| Compound | Space group | Functional | Result | measured |
|---|---|---|---|---|
| BeTe₃Zn₂ | Cmc2₁ | PET-OMAD-S+D3(BJ) (machine-learned potential) | E_form -0.30 eV/atom | - |
| ZnS | P3m1 | HSE06 hybrid DFT | calculated lowest direct bandgap 3.305 eV | ZnS (zincblende, F-43m): band gap 3.85 eV (19 K, measured value quoted from literature) |